First-principles data

crystal & space group & system & functional & remark & result & lab value \\
\hline
Ti2CN & R-3m & - & DFT-PBEsol & doubtful: it includes the strain energy of another functional's geometry & E − E(P-3m1 ordering) -19.33 meV per atom & - \\
LaScCr2O6 & R3 & at 5 GPa & DFT-r2SCAN & - & directionally averaged hole effective mass (harmonic mean) 4.445 m0; maximum spin magnetic moment on a single atom 2.745 μB & - \\
InSbSeTe2 & - & sheet, +3% in-plane biaxial strain & DFT-PBE & without LO-TO splitting & highest phonon wavenumber at q = 0 (without LO–TO splitting) 159 cm-1 & - \\
AlCo3 & P-3m1 & - & DFT-PBE & not the ground state & average Fermi velocity 2.480 10⁵ m/s; degree of spin polarisation around EF -51.61 %; maximum spin magnetic moment on a single atom 1.690 μB; direction-averaged Drude plasma frequency 5.187 eV; Drude plasma frequency for light polarized in the basal plane 5.221 eV; bare c-axis plasma frequency ωp,c 5.118 eV & - \\
SnNbS4 & P2/m & P = 1 GPa & PBE+D3(BJ) & - & cell parameter a 5.494 Å; b 3.490 Å; lattice parameter c 6.420 Å; theoretical density 4.586 g/cm³; mean nearest-neighbour distance 2.486 Å; average distance from the Sn site to its 6 nearest neighbors 2.593 Å & - \\
CoI2 (cobaltous iodide) & P-3m1 & - & DFT (LDA) & - & K0 44 GPa & - \\
Nb3Ti2N5 & C2/m & - & PET-MAD-S 1.6 (machine-learned potential) & - & V/N 10 Å³/atom & - \\
Nb2GdRbO7 & P4/mmm & - & PBE+U & - & V/N 16 Å³/atom & - \\
MoW2NbSe8 & Imm2 & +0.75% equibiaxial strain in (010) & PBE+D3(BJ) & - & V/N 20 Å³/atom & - \\
BaPbSr2Hf4O12 & I4/mmm & +1% biaxial strain in the (001) plane & DFT-r2SCAN & - & average in-plane normal stress (+ tensile, − compressive) 3.875 GPa & - \\
Si2N2O & Cmc21 & -1% biaxial strain in the (010) plane & DFT-PBEsol & - & lowest zone-centre optic mode frequency (negative when imaginary) 184.1 cm-1 & - \\
IrCu & Pm-3m & - & BLYP & - & DOS near EF (about ±0.2 eV) 1.777 states/eV per atom; average Fermi velocity 3.143 10⁵ m/s & - \\
D019 Ti3Sn & P63/mmc & - & DFT-PBE & doubtful: it includes the strain energy of another functional's geometry & E_form -0.3 eV atom⁻¹ & - \\
AlIr & Pnma & using the IrSi cell parameters & LAK & - & DOS near EF (about ±0.2 eV) 0.418 states/eV per atom & - \\
TiTaNb2Co8 & R3m & - & DFT-PBEsol & - & DOS near EF (about ±0.4 eV) 1.436 states/eV per atom & - \\
GaB3As2Sb2 & P3m1 & P = 8 GPa & DFT-PBEsol & - & DOS near EF (about ±0.2 eV) 0.083 states/eV per atom & - \\
SiGe3C4 & P-43m & -3% biaxial strain in the (111) plane & DFT-PBEsol & - & V/N 11 Å³/atom & - \\
β-bismuth(III) fluoride & - & - & DFT-PBEsol & - & cell parameter a 6.779 Å; b 7.177 Å; lattice parameter c 4.379 Å; theoretical density 8.292 g/cm³ & a = 6.56, b = 7.017, c = 4.845 Å (powder XRD, on the paper's own axes); BiF3 (cubic D03 type, Fm-3m): density = 8.73 g/cm³ \\
NiPt2Co & Pmmm & -1.5% equibiaxial strain in (100) & DFT-PBEsol & - & net magnetic moment μ 0.8 μ_B/atom & - \\
ordered SnS0.4Se0.6 & C2/m & - & DFT-PBEsol & - & average distance from the Sn site to its 6 nearest neighbors 2.929 Å & - \\
PbTi2Ba3O9 & Amm2 & P = 8 GPa & mBJ & - & calculated Eg (direct) 2.692 eV & - \\
Re2WS3Se3 & - & sheet, -2% in-plane biaxial strain & DFT-PBE & doubtful & VBM depth below vacuum 4.4 eV & - \\
NbTiN2 & P4/mmm & on the lattice of HfTiN2 & rev-vdW-DF2 & - & Debye temperature ΘD from the average sound velocity 713.5 K & - \\
WZ indium monophosphide & - & - & HSE03 & - & calculated energy band gap 1.3 eV & InP (P63mc): band gap = 1.42 eV (nanostructure, 300 K, photoluminescence) \\